PET-OMat-S (machine-learned potential) run on InGa2Sb2As in Imm2 finished: volume = 30 Å³ per atom
PET-OMat-S (machine-learned potential) run on CoFe in R-3m finished: volume = 11 Å³ per atom [expt.: CoFe (Pm-3m): volume 11.66 Å³/atom (diffraction)]
PBE+D3(BJ) run on Bi2Sc2Te3 in R-3m finished: volume = 29 Å³ per atom
GGA-PBE run on CsCl-type AlRu finished: volume = 14 Å³ per atom [expt.: volume 13.39 Å³/atom (diffraction)]
GFN1-xTB (tight binding) run on ordered In0.5Ga1.5O3 in Cm finished: volume = 13 Å³ per atom
SCAN run on Al2MgO6Zr in P4/mmm finished: volume = 9 Å³ per atom
GGA-PBEsol run on AgCoO2 in R-3m, +0.75% uniaxial strain along [0001] finished: volume = 11 Å³ per atom
MACE-MPA-0 (machine-learned potential) run on Mo2MnFe in P4/mmm finished: volume = 13 Å³ per atom
PET-OMat-S (machine-learned potential) run on Zr4Co4BiSb3 in P-43m finished: volume = 19 Å³ per atom
LDA run on ordered CuSe0.5Te0.5 in P-6m2 finished: volume = 18 Å³ per atom
PBE+D3(BJ) run on MoSSe in P-6m2, +1% biaxial strain in the (0001) plane finished: volume = 19 Å³ per atom
EAM (force field) run on L12 Cu3Ag in Pm-3m, -2% biaxial strain in the (001) plane finished: volume = 13 Å³ per atom
MACE-MPA-0 (machine-learned potential) run on CdIn4O8Zn in F-43m, +2% biaxial strain in the (110) plane finished: volume = 14 Å³ per atom
LDA run on Pb4SiC3 in P3m1, at 6 GPa finished: volume = 18 Å³ per atom
GGA-PBE run on AuLiNbZr in Pmm2 finished: volume = 18 Å³ per atom
GGA-PBEsol run on 4H-SZn in P63mc, +1.6% biaxial strain in the (10-10) plane finished: volume = 20 Å³ per atom [expt.: unstrained SZn (4-layer polytype, P63mc): volume 19.81 Å³/atom (diffraction)]
PET-OMAD-S (machine-learned potential) run on Hf2N4TaZr in R-3m finished: volume = 11 Å³ per atom
PET-OMAD-S (machine-learned potential) run on AlAs6Ga5 in P3m1 finished: volume = 23 Å³ per atom
GFN1-xTB (tight binding) run on CdPb5Te6 in C2/m, -1% uniaxial strain along [100] finished: volume = 30 Å³ per atom
GGA-PBE run on GeN2OSi in Cm finished: volume = 13 Å³ per atom
GGA-PBEsol run on GeN4SiSn in Cm, +1% biaxial strain in the (001) plane finished: volume = 11 Å³ per atom
r²SCAN run on MoNbW2 in P2/m, +1% biaxial strain in the (001) plane finished: volume = 16 Å³ per atom
GGA-PBEsol run on Ag4CuAl5 in P-6m2 finished: volume = 16 Å³ per atom
PET-OMat-S (machine-learned potential) run on Co3O4 in Fd-3m finished: volume = 10 Å³ per atom [expt.: volume 9.43 Å³/atom (301 K, diffraction)]
r²SCAN run on Pt3PdGeSi3 in Pm, at 5 GPa finished: volume = 15 Å³ per atom
CHGNet 0.3.0 (machine-learned potential) run on NaFeO2 in R-3m, -0.8% uniaxial strain along [0001] finished: volume = 11 Å³ per atom [expt.: unstrained NaFeO2 (Pna21): volume 13.60 Å³/atom (diffraction)]
GFN1-xTB (tight binding) run on simple cubic Si, at 10 GPa finished: volume = 16 Å³ per atom [expt.: Si (Fd-3m) at ambient pressure: volume 20.02 Å³/atom (diffraction)]
LDA run on FeCoPt in C2/m, +3% biaxial strain in the (100) plane finished: volume = 13 Å³ per atom
LDA run on O2Si in C2, -2% biaxial strain in the (001) plane finished: volume = 16 Å³ per atom [expt.: unstrained O2Si (P3221): volume 12.57 Å³/atom (diffraction)]
GGA-PBEsol run on PtS4W in P2/m, at 6 GPa finished: volume = 17 Å³ per atom
GGA-PBEsol run on GaAl3N4 in Cm, -1.2% biaxial strain in the (001) plane finished: volume = 11 Å³ per atom
GGA-PBE run on PZnZr in P-62m, -1.2% uniaxial strain along [0001] finished: volume = 16 Å³ per atom